{"formula": "CdGa₂Cl₈", "sg": "C2/m, #12", "xc": "r²SCAN+rVV10", "V/N [Å³/atom]": 27}
{"formula": "La5CoAg", "sg": "C2/c", "xc": "DFT-r2SCAN", "V/N [Å³/atom]": 30}
{"formula": "GeH₃Cl (germyl chloride)", "sg": "Cmc2₁, #36", "xc": "r²SCAN+rVV10", "V/N [Å³/atom]": 16}
{"formula": "Na2Cr3Te2Se4", "sg": "C2/m", "xc": "DFT-r2SCAN", "V/N [Å³/atom]": 24}
{"formula": "GdMnSi", "sg": "P4/nmm, #129", "xc": "DFT-r2SCAN", "V/N [Å³/atom]": 20}
{"formula": "AgHg₂RhF₈", "sg": "P2/m, #10", "xc": "r²SCAN+rVV10", "V/N [Å³/atom]": 14}
{"formula": "VRu", "sg": "P2/m, #10", "xc": "DFT-r2SCAN", "V/N [Å³/atom]": 13, "experimental value": "VRu (Pm-3m): volume 13.50 Å³/atom (diffraction)"}
{"formula": "K₂VH₂F₈", "sg": "P2₁/c, #14", "xc": "r²SCAN+U", "V/N [Å³/atom]": 14}
{"formula": "TiMnCoSi", "sg": "F4̄3m, #216", "xc": "DFT-r2SCAN", "V/N [Å³/atom]": 11}
{"formula": "CsHgPu₂Cl₈", "sg": "P2/m, #10", "xc": "r²SCAN+rVV10", "V/N [Å³/atom]": 34}
{"formula": "Rb2OsO2F4", "sg": "C2/m", "xc": "DFT-r2SCAN", "V/N [Å³/atom]": 16}
{"formula": "Nb₃PtC", "sg": "Cmcm, #63", "xc": "DFT-r2SCAN", "V/N [Å³/atom]": 15}
{"formula": "K₂CaHgBr₆", "sg": "R3, #146", "xc": "r²SCAN+rVV10", "V/N [Å³/atom]": 33}
{"formula": "AgInMo₂O₈ (silver indium molybdate)", "sg": "P3̄m1, #164", "xc": "DFT-r2SCAN", "V/N [Å³/atom]": 16}
{"formula": "AgAu2Cd4", "sg": "R-3m", "xc": "DFT-r2SCAN", "V/N [Å³/atom]": 20}
{"formula": "BaAgGaSn₂", "sg": "I4̄m2, #119", "xc": "DFT-r2SCAN", "V/N [Å³/atom]": 27}